chalcopyrite CuGaTe2 (I-42d), temperature: 300 by GGA-PBEsol => c-axis lattice thermal conductivity at room temperature (BTE, PBEsol) 12.91 W/m-K; vs measured: thermal conductivity = 5.5 W/(m K) (polycrystal, 97% dense, 300 K, absolute steady-state method)
Ca2ZnSe2S (Cmc21), temperature: 300 by GGA-PBEsol => c-axis lattice thermal conductivity at room temperature (BTE, PBEsol) 2.63 W/m-K
spinel Rh2ZnO4, temperature: 300 by GGA-PBEsol => c-axis lattice thermal conductivity at room temperature (BTE, PBEsol) 45.29 W/m-K
Zn2SeS (P-4m2), temperature: 300 by GGA-PBEsol => c-axis lattice thermal conductivity at room temperature (BTE, PBEsol) 17.77 W/m-K
GaAgTeS (Cc, #9), temperature: 300 by GGA-PBEsol => c-axis lattice thermal conductivity at room temperature (BTE, PBEsol) 1.56 W/m-K
Ru2Si3 (Pbcn), temperature: 300 by GGA-PBEsol => c-axis lattice thermal conductivity at room temperature (BTE, PBEsol) 4.22 W/m-K; vs measured: thermal conductivity = 4 W/(m K) (300 K, lattice part, n-type)
Zn2NI (Pnma, #62), temperature: 300 by GGA-PBEsol => c-axis lattice thermal conductivity at room temperature (BTE, PBEsol) 1.32 W/m-K
orthorhombic MgSiN2 (Pna21, #33), temperature: 300 by GGA-PBEsol => c-axis lattice thermal conductivity at room temperature (BTE, PBEsol) 54.26 W/m-K; vs measured: thermal conductivity = 21.9 W/(m K) (ceramic)
Mg2SeS (P-4m2), temperature: 300 by GGA-PBEsol => c-axis lattice thermal conductivity at room temperature (BTE, PBEsol) 12.67 W/m-K
ordered Mg0.25Zn0.75Se (P-43m, #215), temperature: 300 by GGA-PBEsol => c-axis lattice thermal conductivity at room temperature (BTE, PBEsol) 11.79 W/m-K
olivine-type Ca2GeO4, temperature: 300 by GGA-PBEsol => c-axis lattice thermal conductivity at room temperature (BTE, PBEsol) 7.12 W/m-K; vs measured: Ca2GeO4 (cunyite, Pnma): thermal conductivity = 0.03 W/(cm K) (298 K, Cr4+-doped laser crystal)
GaAlTe3 (Cc), temperature: 300 by GGA-PBEsol => c-axis lattice thermal conductivity at room temperature (BTE, PBEsol) 2.84 W/m-K